| Compound | Symmetry | Case | Method | Result | experiment |
|---|---|---|---|---|---|
| GdPd3 | Pm-3m, cubic | - | DFT-HSE06 | atomic volume 17.5 Å³/atom | volume 16.98 Å³/atom (diffraction) |
| NaCl-type PYb | - | - | rVV10 | atomic volume 22.4 Å³/atom | volume 21.39 Å³/atom (diffraction) |
| rock-salt CTa | - | - | DFT-r2SCAN | atomic volume 11.1 Å³/atom | volume 11.04 Å³/atom (diffraction) |
| Cl4W | C2/m, monoclinic | - | SCAN | local spin moment on W 0.00 μ_B | - |
| gamma-CuI | F-43m | - | HSE06+D3 | lattice constant a 5.965 Å | a = 6.04 Å (cF8) |
| Ba5Ta4O15 | P-3m1 | - | rVV10 | lattice constant a 5.857 Å; unit cell dimension c 11.935 Å | a = 5.79, c = 11.75 Å (Ba5Ta4O15 type) |
| SSeZr | P3m1, trigonal | after r2SCAN+rVV10 structural relaxation | G0W0 from HSE06 | calculated bandgap energy 1.71 eV | SSeZr (alloy, P-3m1): band gap 1.32 eV (optical absorption) |
| Ba2In2Se5 | Pbca, orthorhombic | - | r2SCAN0 | lattice constant a 12.321 Å; b-axis lattice constant 13.758 Å; unit cell dimension c 13.282 Å | a = 12.225, b = 13.657, c = 13.182 Å (diffraction, on the paper's own axes) |
| ClO8Pb2Se2V | P2_1, monoclinic | - | SCAN | atomic volume 15.7 Å³/atom | volume 15.75 Å³/atom (293 K, diffraction) |
| GaP | - | - | HSEsol | formation energy -0.51 eV/atom | formation enthalpy -103.8 kJ/mol, or -0.5379 eV/atom (from red phosphorus) |
| calcite-type VBO3 | R-3c | on the r2SCAN+U structure | r2SCAN+DMFT on the frontier bands at 600 K, paramagnetic | calculated bandgap energy 2.90 eV | - |
| SrAl2O4 | P21 | - | PBE0 | calculated bandgap energy 6.66 eV | band gap 6.5 eV |
| diaspore (AlO(OH)) | Pnma | - | LAK | single-crystal elastic constant C33 250 GPa; single-crystal elastic constant C44 101 GPa; single-crystal elastic constant C66 129 GPa | - |
| LaNiO2 | P4/mmm | - | BEEF-vdW | local spin moment on Ni 0.76 μ_B | - |
| sylvanite (AgAuTe4) | - | - | RPBE | single-crystal elastic constant C33 50.7 GPa; single-crystal elastic constant C44 10.1 GPa; single-crystal elastic constant C66 12.4 GPa | - |
| eitelite C2MgNa2O6 | - | - | B3LYP | single-crystal elastic constant C33 97.3 GPa; single-crystal elastic constant C44 20.1 GPa; single-crystal elastic constant C66 64.0 GPa | - |